Computed values

With PBEsol, we obtain for PtCoGeSi (space group Pm, monoclinic) (ε_biax = -1.5% in the (100) plane) an a-axis lattice constant of 5.404 Å, a lattice constant b of 3.378 Å, a unit-cell edge length c of 5.920 Å, a density ρ of 10.90 g/cc, a mean NN distance of 2.320 Å and a smallest first-neighbour distance of silicon of 2.267 Å.
With PBE, we obtain for In2GaAlP4 (space group Cm, monoclinic) a density ρ of 3.977 g/cc, a mean NN distance of 2.433 Å, an a-axis lattice constant of 14.99 Å, a lattice constant b of 4.041 Å, a unit-cell edge length c of 7.005 Å and a β (conventional cell) of 117.6 °.
With r2SCAN, we obtain for a 2D slab of BN (boron nitride) (+2.4% uniaxial strain along the shortest lattice vector, other dimensions fixed) a lowest ω_opt(Γ) (< 0 if imaginary) of 831.2 cm⁻¹.
As measured, Si0.75Ge0.25 (diamond-type random alloy, Fd-3m) has a highest zone-centre phonon of 502 cm⁻¹ (film, 300 K, Raman scattering). Calculations on GeSi3 (space group Pmn21, orthorhombic) (ε_biax = +0.75% in the (001) plane) with PBEsol (remark: without LO-TO splitting) yield a highest Γ-point phonon frequency of 487 cm⁻¹.
Experimentally, CdTe (F-43m) has a highest zone-centre phonon of 141 cm⁻¹ (Raman scattering). With Stillinger-Weber (force field), we obtain for wurtzite cadmium telluride (space group P63mc, hexagonal) (remark: without LO-TO splitting) a highest Γ-point phonon frequency of 204 cm⁻¹.
Calculations on Ca2TiRuO6 (space group I4/m) with r2SCAN yield a V/N of 11.3 Å3/atom.
Calculations on Ag3AuCu2Sn2 (space group Pm, monoclinic) (ε_biax = -1.5% in the (010) plane) with PET-MAD-S 1.6 (machine-learned potential) yield a V/N of 17.3 Å3/atom.
With r2SCAN+rVV10, we obtain for LiSbO2 (space group P3m1) (at 1 GPa) (remark: doubtful: it relaxed to a cell whose proportions differ from the given one's by over 8%) a hole effective mass (harmonic mean over directions) of 1.199 m₀.
With PET-MAD-S 1.6 (machine-learned potential), we obtain for Sn4S7Se (space group R3m) (-2.4% biaxial strain in the (10-10) plane, other dimensions held) a strain energy of 10.42 meV per atom and a mean in-plane normal stress in the tension-positive convention of -3.064 GPa.
With SevenNet-l3i5 (machine-learned potential), we obtain for BaAl2HfO6 (space group P4/mmm, tetragonal) a lowest ω_opt(Γ) (< 0 if imaginary) of -202.9 cm⁻¹.
Calculations on a sheet of GeSb2SeTe3 (+2% uniaxial strain along a shortest lattice vector) with PBE (remark: doubtful) yield an electron affinity χ of 5.31 eV.
With HSE06, we obtain for SnSi2Ge3 (space group I-4m2, tetragonal) a calculated minimum direct energy gap of 0.752 eV.